Calculated properties

compound, symmetry, case, theory, result, experiment
La2CuSi3, P-6m2, -, r2SCAN, volume 21.5 Å³/atom, -
CoGeTe, "Pbca, no. 61", "temperature: 600, bands: hse06, doping: 21", "Boltzmann transport at a constant relaxation time (r²SCAN's bands fitted to HSE06's, with spin-orbit coupling)", "Seebeck coefficient at 600 K and a hole concentration of 10²¹ cm⁻³ in the constant relaxation time approximation 74 μV/K; hole transport effective mass at 600 K and a carrier density of 10²¹ cm⁻³ 0.95 m_0; Fermi surface complexity factor at a hole concentration of 10²¹ cm⁻³ and 600 K 1.5; p-type PF_max (600 K, τ = 10 fs) 19.9 μW/(cm K²); peak thermoelectric power factor (PF) for holes along the most favourable axis at 600 K with a constant relaxation time of 10 fs 25.5 μW/(cm K²); p-type power factor anisotropy at 600 K (best-axis peak over worst-axis value at the same doping) 1.5", -
CsTaW6SbO26N, "R3, no. 146", -, r²SCAN+U, heat of formation -2.05 eV atom⁻¹, -
sphene (TiCaSiO5), "C2/c, no. 15", -, r²SCAN+rVV10, mass density 3.57 g/cm^3; decomposition energy (negative if stable) -35 meV per atom; cohesive energy (E_coh) 6.65 eV atom⁻¹, "density 3.523 g/cm³ (sphene, 298 K, X-ray diffraction)"
CsAg3S2, P-3m1, "temperature: 900, bands: hse06, carriers: holes, doping: 19", phonons at Γ and the response to a field (r²SCAN), "relative permittivity ε_r (static, AMSET input) 6.5; effective PO phonon energy ħω_PO 10 meV", -
InNiSc2, "Fm-3m, no. 225", -, PBEsol, bulk elastic modulus 95 GPa, -
Mo6V2Ti, "P-31m, no. 162", spin-orbit: if heavy, "phonons alone in r²SCAN, at 300 K", ρ_ph(300 K) from r2SCAN with any SOC correction 8.61 μΩ cm; conduction-electron mean free path at 300 K calculated with r2SCAN plus any correction for spin-orbit interaction 9.9 nm, -
Cu3RbO2, "P-3m1, no. 164", -, HSE06, theoretical minimum direct energy gap 2.82 eV, -
GaZnSbTe, "R3m, no. 160", -, HSE06, volume 29.0 Å³/atom, -
ScLuBr4Cl2, "C2/m, no. 12", -, r²SCAN+rVV10, heat of formation -2.16 eV atom⁻¹, -
HgPdAc2, "Fm-3m, no. 225", -, r2SCAN, volume 30.1 Å³/atom, -
WO3, "Pnma, no. 62", -, r²SCAN+rVV10, heat of formation -2.26 eV atom⁻¹, WO3 (P21/c): formation enthalpy -842.9 kJ/mol
CrIrF6, R-3, -, r²SCAN+U, net spin moment 0.38 μ_B/atom, -
ScCsTe2, "R-3m, no. 166", -, HSE06, volume 36.0 Å³/atom, -
Hf4PdBa5O14, "P4/m, no. 83", -, r²SCAN+rVV10, modulus of elasticity in shear 96 GPa; Young's modulus 241 GPa, -
AlLa3Po6, "Cmc21, no. 36", -, r2SCAN, bulk elastic modulus 34 GPa, -